compound	space group	system	functional	remark	result	experiment
Ti (titanium)	No. 191	-	SCAN+rVV10	-	average volume per atom 16.8 Å³ per atom	Ti (P63/mmc): volume 17.66 Å³/atom (diffraction)
LuMoO4Cl	P-1	+2% biaxial strain in the (001) plane	PBEsol	-	minimum optical phonon frequency ω_min at the Γ point (imaginary modes negative) 57.21 cm-1; average electronic part of the relative permittivity 3.865; zero-frequency electronic refractive index (directional average) 1.966	-
HfSnO4	Cmmm	at 6 GPa	N12-SX	-	computed smallest direct gap 4.594 eV	-
CeFe2P2	I4/mmm	-	HSE06	-	average volume per atom 13.8 Å³ per atom	-
Ti4GaGe	No. 187	-	HSE06	without LO-TO splitting	top zone-centre optical mode 323 cm-1	-
CuInSnTe4	No. 82	-	MACE-MPA-0 (machine-learned potential)	-	E_form -0.25 eV per atom	-
Ta4SiCN2	No. 25	-	r2SCAN	-	E_form -0.49 eV per atom	-
Gd3RbTl2S6	No. 12	-	LDA+U	doubtful: it includes the strain energy of another functional's geometry	E_mix (ref. GdTlS2 and GdRbS2, both R-3m) -3.182 meV/atom	-
Ag2FeSiS4	No. 42	-	r2SCAN	-	incompressibility 68 GPa	-
BaLa3Pd	No. 221	constrained to the BaSr3Pd lattice	WC	-	density of states within about 0.2 eV of the Fermi energy 2.477 states/eV per atom	-
YLu3Zr2P6	No. 38	under biaxial strain of +1.5% in the (010) plane	r2SCAN	-	a-axis length 5.537 Å; cell length b 5.437 Å; c-axis length 16.59 Å; crystal density 6.530 g/cm3; mean nearest-neighbour distance 2.712 Å; minimum first-shell coordination distance d_min of Lu 2.719 Å	-
Pt2CdZn	No. 123	-	PBEsol	-	resistivity ρ at 300 K 3.3 uOhm cm	-
GaAl3N4	No. 156	under uniaxial strain of +2.4% in the [0001] direction	HSE06	-	computed smallest direct gap 4.451 eV	Al0.75Ga0.25N (alloy, wurtzite, P63mc): band gap 5.25 eV (film, 300 K, deep-UV photoluminescence)
BaPtWO6	No. 149	-	PET-OMat-S (machine-learned potential)	-	G_VRH 33.21 GPa; polycrystalline Young's modulus (Hill) 88.41 GPa; C11 161.9 GPa; C12 83.79 GPa; C13 56.51 GPa; C33 101.5 GPa	-
La3ScO	Pm-3m	-	mBEEF	-	average volume per atom 26.5 Å³ per atom	-
Mo4Se7S	No. 8	constrained to the Zr4Se7S lattice	r2SCAN	-	total magnetic moment per atom 0.18 μB/atom	-